At the r2SCAN+rVV10, at 300 K with vibrations level, AlSiS (space group R-3m) shows an equilibrium volume at room temperature (r2SCAN + phonons) of 21.60 Å³/atom.
At the G0W0 from r2SCAN (with r2SCAN's spin-orbit coupling added) level, cubic Lu$_{2}$MgSe$_{4}$ (space group Fd-3m) shows a computed lowest direct energy gap at the G0W0 level including spin–orbit interaction of 2.92 eV and a smallest vertical gap minus band gap by single-shot GW including spin-orbit effects of 0.00 eV.
According to r2SCAN's bands fitted to HSE06's (with spin-orbit coupling), orthorhombic Na$_{2}$Ga$_{2}$GeS$_{6}$ (space group Fdd2) has an E$_{g}$ used (HSE06+SOC) of 3.89 eV.
At the DFT-r2SCAN level, orthorhombic CaFeOSe (space group Pnma) shows a density of 4.22 g/cc, an energy above the convex hull of competing phases of 45 meV per atom and a cohesive energy per atom of 4.86 eV per atom.
At the r2SCAN+rVV10 level, Ba3Ag2 (space group I4/mmm) shows an enthalpy of formation of -0.2 eV per atom.
At the DFT-PBEsol level, the (111) surface of CoGe2 (space group Cmce) (no spin) shows a work function of 4.6 eV.
According to DFT-r2SCAN, tetragonal Cu$_{2}$InAlS$_{4}$ (space group I-4) has a bulk modulus K of 80 GPa.
At the HSE06, on the structure from r2SCAN, of the electrons alone, at long wavelengths level, orthorhombic Ca$_{3}$VN$_{3}$ (space group Cmcm) shows a refractive index n (HSE06) of 2.516 and an optical birefringence from the HSE06 hybrid functional of 0.619.
At the DFT-r2SCAN level, triclinic YMoN$_{2}$ (space group P-1) shows a bulk modulus K of 235 GPa.
At the r2SCAN+rVV10 level, the (-111) surface plane of triclinic Ta$_{3}$Ni$_{7}$ (space group P-1) (no spin) shows a γ$_{surf}$ of 3.1 J/m2.
According to r2SCAN+rVV10, tetragonal Ba$_{3}$In$_{2}$O$_{5}$Cl$_{2}$ (space group I4/mmm) has a density of 5.88 g/cc, an energy above the convex hull of competing phases of -8 meV per atom and a cohesive energy per atom of 5.00 eV per atom.
At the DFT-r2SCAN level, hexagonal Zr$_{3}$Be$_{2}$B$_{4}$ (space group P-62m) shows a mean atomic volume of 11 Å³/atom.
At the DFT-r2SCAN level, orthorhombic HfZrB$_{4}$ (space group Pmmm) shows a mean atomic volume of 10 Å³/atom.
According to DFT-r2SCAN, rhombohedral Sc$_{5}$C (space group R-3m) has a bulk modulus K of 68 GPa.
According to G0W0 from r2SCAN, cubic Ti$_{3}$NbC$_{4}$ (space group Pm-3m) has a G0W0 electron lifetime at 2 eV of 10.5 fs, an inelastic mean free path (IMFP) of 2 eV electrons from G₀W₀ of 4.7 nm, an inelastic mean free path (IMFP) of 5 eV electrons from G₀W₀ of 1.7 nm, a τ$_{h}$ at 2 eV (G₀W₀) of 15.0 fs and an inelastic scattering length of holes at 2 eV in the G0W0 approximation of 10.3 nm.
According to r2SCAN, from the optical spectrum, Pt2Si (space group I4/mmm) has a plasma frequency of the Drude term of 7.42 eV.
According to DD-RSH-CAM with spin-orbit coupling, monoclinic SbS$_{2}$ (space group P2$_{1}$) has a computed excess of the smallest direct bandgap over the fundamental bandgap at the DD-RSH-CAM level of 0.07 eV.
According to DFT-r2SCAN, orthorhombic KSi$_{3}$As$_{3}$ (space group Pbam) has a mean atomic volume of 26 Å³/atom.
According to BSE on r2SCAN, orthorhombic SrO$_{3}$ (space group Aea2) has an O K-edge linear dichroism of 2.69 Mb and a BSE core-exciton binding energy of the first O K-edge peak of 4.7 eV.
According to DFT-r2SCAN, the (331) surface of CaTe (space group F-43m) (remark: may be polar) has a γ$_{surf}$ of 0.5 J/m2.
At the r2SCANh level, cubic Li$_{2}$O (space group Fm-3m) shows a magnetic moment of 0.0 μB/atom.
According to DFT-r2SCAN, B1 YAs has a Fermi velocity (RMS average) of 6.02 10⁵ m/s, an a-axis plasma energy ħω_p of 1.72 eV, a plasma energy along the b direction of 1.72 eV and a c-axis plasma frequency of 1.72 eV.
At the DFT-r2SCAN level, monoclinic Mn$_{4}$FeGa (space group C2/m) shows a magnetic moment of 0.0 μB/atom.
According to Boltzmann equation in the hybrid HSE06, inverse spinel NiGa$_{2}$O$_{4}$ (space group Imma) (remark: without scattering by spins) has a lattice thermal conductivity anisotropy ratio κ$_{max}$/κ$_{min}$ at room temperature (BTE, HSE06) of 1.03, a lowest directional lattice thermal conductivity at room temperature from the Boltzmann transport equation with HSE06 of 34.81 W/(m·K) and a directionally averaged HSE06 κ$_{L}$ at room temperature of 35.17 W/(m·K). Measurements on NiGa2O4 (alloy, Fd-3m) find a thermal conductivity of 9 W/(m K) (film, 50 nm, 295 K, time-domain thermoreflectance).
At the DFT-r2SCAN level, Zr3Os (space group I-42m) shows an enthalpy of formation of -0.3 eV per atom.
At the r2SCAN, intrinsic part, bands filled at 300 K level, monoclinic HfZr$_{5}$N$_{4}$ (space group C2/m) shows a SHC for spin along the spin-current direction (r2SCAN) of 122 ħ/e S/cm and a spin Hall conductivity σ$_{SH}$ from the r2SCAN meta-GGA of -148 ħ/e S/cm.
At the AMSET without the carriers' screening of phonons (r2SCAN's bands fitted to HSE06's, with spin-orbit coupling) level, monoclinic Cd$_{4}$GeS$_{6}$ (space group Cc) shows a relative contribution of polar optical phonons to electron scattering in the pure crystal at room temperature of 97 %, a thermoelectric power factor (PF) anisotropy ratio, best/worst axis, with electron doping optimised for the best axis (AMSET, T = 300 K) of 1.1, a maximum n-type power factor along the best axis at room temperature (AMSET) of 1.8 μW/(cm K²), an AMSET n-type conductivity at room temperature for n = 10¹⁹ cm⁻³ of 103 S/cm and a μ$_{n}$ from AMSET at room temperature and 10¹⁹ electrons/cm³ of 64 cm²/Vs.
At the Boltzmann equation in r2SCAN level, rhombohedral Rb$_{3}$Ag$_{3}$P$_{2}$ (space group R-3m) shows a r2SCAN BTE coherent share of κ$_{lat}$ at room temperature of 15.18 %, a κ$_{L}$,max/κ$_{L}$,min (r2SCAN, 300 K) of 1.08, a κ$_{lat}$ along the lowest-conductivity axis (T = 300 K, r²SCAN) of 0.68 W/(m·K), an average frequency-normalised phonon broadening at room temperature at the r2SCAN level of 3.7 % and an isotropic average of the lattice thermal conductivity tensor at room temperature (Boltzmann transport, r2SCAN meta-GGA) of 0.72 W/(m·K).
At the DFT-r2SCAN level, orthorhombic HfTi$_{2}$O (space group Cmmm) shows a shear modulus of 107 GPa and a Young's modulus E of 263 GPa.
At the DFT-r2SCAN level, tetragonal SrPd$_{2}$Al$_{5}$ (space group P4mm) shows a mean atomic volume of 19 Å³/atom.
According to r2SCAN+rVV10, the (10-14) surface plane of rhombohedral PtAu$_{2}$Sn$_{4}$ (space group R-3m) has a γ$_{surf}$ of 0.8 J/m2.
According to r2SCAN+U with the gap of HSE06, with independent particles, Al4V2O9 (space group P-3c1) has an extinction coefficient k of the film at 193 nm of 0.21 and a film refractive index at 193 nm of 2.15.